r2SCAN+rVV10 predicts that Ge3SiTe5 (space group P2_1/c, #14) has an average volume per atom of 29.9 Å³/atom.
DFT-r2SCAN gives RhHfO2(BO3) (space group Pc) a formation energy of -2.49 eV atom⁻¹.
r2SCAN+rVV10 predicts that In2PdGeTe5 (space group P3m1, #156) has a net spin moment of 0.00 μB per atom.
In the lab, AlPO4 (P3221) shows a volume of 12.88 Å³/atom (298 K, diffraction). DFT-r2SCAN gives AlPO4 (space group P-6) an average volume per atom of 16.3 Å³/atom.
r2SCAN+rVV10 gives AlMgSb (space group P3, #143) a calculated density of 3.90 g/cc, a signed distance to the hull of all other phases (positive above) of 113 meV/atom, an E_coh of 3.00 eV atom⁻¹ and a DOS at the Fermi level of 0.15 per eV per atom.
DFT-r2SCAN gives VTaGe2 (space group Immm, #71) a net spin moment of 0.00 μB per atom.
DFT-r2SCAN predicts that Co7Pt6 (space group R-3m) has a largest local moment of 2.15 μ_B, a magnetic polarization J of 1.11 T, an abs((N_↑ − N_↓)/(N_↑ + N_↓)) at E_F of 69 % and an energetic preference for ferromagnetism over the lowest-lying alternative ordering of 39 meV per magnetic atom.
DFT-r2SCAN gives RuO3 (ruthenium trioxide) (space group Ama2, #40) a net spin moment of 0.00 μB per atom.